First-principles data

Calculations on Ni4O5 (No. 87) with r2SCAN+U yield a density of 6.11 g/cc and a D(EF) of 0.26 per eV per atom.

Calculations on MgIn2Se4 (P-42m) with r2SCAN+rVV10 yield a V/N of 28.1 Å^3/atom.

Calculations on AcHCl2 (P63/mmc) with optB86b-vdW yield an E_exf of 15.2 meV/Å^2.

Calculations on LuTiSbO6 (P312) with DFT (r2SCAN) yield an optical dielectric constant calculated with r2SCAN of 4.42.

With DFT (r2SCAN), we obtain for zircon-type yttrium vanadate a density of 4.24 g/cc, a formation energy ΔEcp relative to the most competing phases of -205 meV/atom and a cohesive energy of 6.65 eV atom⁻¹. In experiments on YVO4 (I41/amd), the density is 4.22 g/cm³ (298 K).

With r2SCAN+D4, we obtain for GaGeI3Br2 (No. 2) a total magnetic moment per atom of 0.00 μB per atom.

Calculations on NaGdS2 (R-3m) with hybrid DFT (HSE06) yield a calculated energy gap of 3.26 eV. Experiment gives NaGdS2 (R-3m) a band gap of 3.76 eV (doped, band edge in photoluminescence excitation).

Calculations on RbBrCl4 (No. 140) with DFT-PBE yield a V/N of 35.4 Å^3/atom.